First-principles data

As measured, WO3 (P4/nmm) has a volume of 13.83 Å³/atom (diffraction). When WO3 (space group P4/nmm) is calculated with GGA-PBE, the cell volume per atom is 14 A^3/atom.
When HfSnSe4 (space group Pc, monoclinic) is calculated with GGA-PBEsol, the ρ is 7.361 g cm⁻³, the average distance from each atom to its closest neighbor is 2.674 Å, the lattice parameter a is 6.106 Å, the b lattice parameter is 6.680 Å, the lattice parameter c is 6.787 Å and the lattice angle β of the conventional cell is 92.33 °.
When a neutral F interstitial in alpha-TeO2 (space group P41212) (24-atom cell, Te-rich) is calculated with r²SCAN, the formation enthalpy is -0.3 eV.
We ran revPBE+D3(BJ) on a (111) slab of SrBi3 (space group Pm-3m, cubic) (film 11.5 angstroms in thickness) and found that its vacuum work function is 3.5 eV.
Experimentally, Sc3RuC4 (Immm) has a = 3.311, b = 4.489, c = 12.385 Å (293 K, diffraction, on the paper's own axes). We ran GGA-PBEsol on Sc3RuC4 (space group Immm, orthorhombic) and found that its lattice parameter a is 3.283 Å, its b lattice parameter is 4.465 Å, its lattice parameter c is 12.27 Å, its ρ is 5.246 g cm⁻³, its average distance from each atom to its closest neighbor is 1.871 Å and its shortest interatomic distance is 1.429 Å.
We ran r2SCAN+D3(BJ) on AlIn2GaN4 (space group P-42m) and found that its bulk elastic modulus is 172 GPa.
In experiments on Sb2Te3 (R-3m), a = 4.269, c = 30.465 Å (295 K, synchrotron powder diffraction) and the density is 6.44 g/cm³ (298 K). When rhombohedral Sb2Te3 (space group R-3m) is calculated with r2SCAN+D3(BJ), the lattice parameter a is 4.280 Å, the lattice parameter c is 30.95 Å, the ρ is 6.355 g cm⁻³, the average distance from each atom to its closest neighbor is 3.030 Å and the mean interlayer spacing ⟨d⟩ is 10.32 Å.
We ran GGA-PBE on neutral Al on the Pt site (Al_Pt) in RhPtAl2 (space group P4/mmm, tetragonal) (32-atom simulation cell, -2.25% equibiaxial strain parallel to (001)) and found that its electronic density of states near the Fermi level (within about 0.4 eV) is 0.431 states/eV per atom.
When a neutral native C interstitial (C_i) in MoSiC2 (space group P6_3mc, hexagonal) (32-atom simulation cell, with respect to the elemental phases) is calculated with r²SCAN (remark: doubtful: it includes the strain energy of another functional's geometry), the formation enthalpy is 1.9 eV.
When a (110)-oriented slab of CuGaAl (around 8 angstroms thick, outermost aluminum swapped out for indium) is calculated with GGA-PBEsol, the average distance from each atom to its closest neighbor is 2.490 Å, the thickness d from the bottommost to the topmost atom is 6.917 Å and the substituent–host NN distance in the slab is 2.643 Å.
When Al3In2BN6 (space group P1, triclinic) is calculated with r²SCAN, the hole effective mass (harmonic mean over directions) is 1.655 m_0.
We ran GGA-PBEsol on a (001) slab of Ti3CN2 (space group I4/mmm, tetragonal) (film 19.1 angstroms in thickness) and found that its E_surf is 1.3 J m⁻².
Experiment gives GaAlO3 (alloy, R-3c) a band gap of 6.45 eV (film, XPS energy-loss onset). When a (11-20) slab of GaAlO3 (space group R3c, rhombohedral) (film 7.4 angstroms in thickness) is calculated with GGA-PBE, the calculated minimum vertical band gap is 2.145 eV.
When GeSe (Pnma) is measured, the smallest direct gap is 1.52 eV (nanostructure, 4 layers, diffuse reflectance). We ran HSE06@PBE on a two-dimensional crystal of α-germanium monoselenide (space group Pnma, orthorhombic) (layer number N = 1) and found that its calculated minimum vertical band gap is 1.488 eV.
We ran HSE03 on C replacing N (C_N) (site 2 of 6) in Sc2YInAl2N6 (space group P1, triclinic) (dopant: C, 16.7%) (remark: doubtful) and found that its total spin magnetic moment of the cell is 0.333 Bohr magnetons and its maximum spin magnetic moment on a single atom is 0.104 Bohr magnetons.
When a neutral Ti-on-Ga antisite in Ti2GaC MAX phase (space group P63/mmc) (32-atom cell, from the pure elements) is calculated with vdW-DF-cx (remark: doubtful: it includes the strain energy of another functional's geometry), the formation enthalpy is 1.6 eV.
We ran r²SCAN on Mg2CdZnO4 (space group Pmm2, orthorhombic) and found that its formation energy per atom is -2.1 eV per atom.
We ran GGA-PBE on a (11-20) slab of Al2CS (space group R3m, rhombohedral) (film 3.5 angstroms in thickness) and found that its electron affinity is 3.0 eV.
When Ga replacing Zn (Ga_Zn) in Hg3Zn3Se3Te2S (space group P31m, trigonal) (1 out of 9) is calculated with PBE+D3(BJ) (remark: doubtful: it includes the strain energy of another functional's geometry), the ΔE_sub is 0.7 eV.
When a Zn substitutional (Zn_Cu) in hcp copper (doped with 2.78% zinc and biaxially strained by -1.2% in the (0001) plane) is calculated with GGA-PBEsol, the electronic density of states near the Fermi level (within about 0.4 eV) is 0.313 states/eV per atom.
Experimentally, Mg0.5Zn0.5O (alloy) has a band gap of 4.5 eV (film, metastable solid solution). When a neutral Mg vacancy in MgZnO2 (space group R3m) (28-atom cell) is calculated with PBE+D3(BJ), the calculated widest DOS gap near the Fermi level EF is 1.851 eV and the calculated E_LUMO − E_HOMO is 0.000 eV.
When a (100) slab of α-cristobalite-like carbon dioxide (space group P4_12_12, tetragonal) (film 9.9 angstroms in thickness) is calculated with MACE-MPA-0 (machine-learned potential), the E_surf is 0.0 J m⁻².
As measured, HfGe2 (Cmcm) has a volume of 18.03 Å³/atom (diffraction). When hafnium digermanide (space group Cmcm, orthorhombic) is calculated with GGA-PBEsol, the cell volume per atom is 17 A^3/atom.
We ran PBE+D3(BJ) on a two-dimensional crystal of CeLaTe6 (space group Amm2, orthorhombic) (N = 2 layers) (remark: doubtful) and found that its cleavage energy is 0.6 J m⁻².